Calculated properties

r2SCAN+rVV10 run on Sc2Hf5Tl2Al2C4 [P-3m1] finished: volume = 17 Å³ per atom
DFT (r2SCAN) run on Cu5Ta4O12 [C2/m] finished: volume = 13 Å³ per atom
r2SCAN+rVV10 run on LiCd2Al5Te10 [I-4] finished: volume = 32 Å³ per atom
DFT (r2SCAN) run on LaGeTaO6 [P312] finished: volume = 13 Å³ per atom
DFT (r2SCAN) run on Fe6Co5Si [Imm2] finished: volume = 11 Å³ per atom
r2SCAN+rVV10 run on GaAlTe2 [Cm] finished: volume = 31 Å³ per atom
r2SCAN+rVV10 run on HgBe7Te8 [Pm] finished: volume = 24 Å³ per atom
DFT (r2SCAN) run on CaAl3 [Pm-3m] finished: volume = 20 Å³ per atom
DFT (r2SCAN) run on LiZnSi [P-6m2] finished: volume = 15 Å³ per atom
DFT (r2SCAN) run on Ni3Sb [Cmcm] finished: volume = 13 Å³ per atom [observed: Ni3Sb (Pmmn): volume = 13.02 Å³/atom (diffraction)]
DFT (r2SCAN) run on Ca3Sc2Ti3O12 [Ia-3d] finished: volume = 13 Å³ per atom
DFT (LDA) run on Ni2PtP [Cmcm] finished: volume = 11 Å³ per atom
r2SCAN+rVV10 run on Gd2IrTe [P21/m] finished: volume = 26 Å³ per atom
DFT (r2SCAN) run on K3Cu3P2 [R-3m] finished: volume = 23 Å³ per atom [observed: volume = 23.53 Å³/atom (diffraction)]
DFT (r2SCAN) run on AgGaSi3H2Cl3 [P-1] finished: volume = 21 Å³ per atom
DFT (r2SCAN) run on Hf3Ge [I-4] finished: volume = 20 Å³ per atom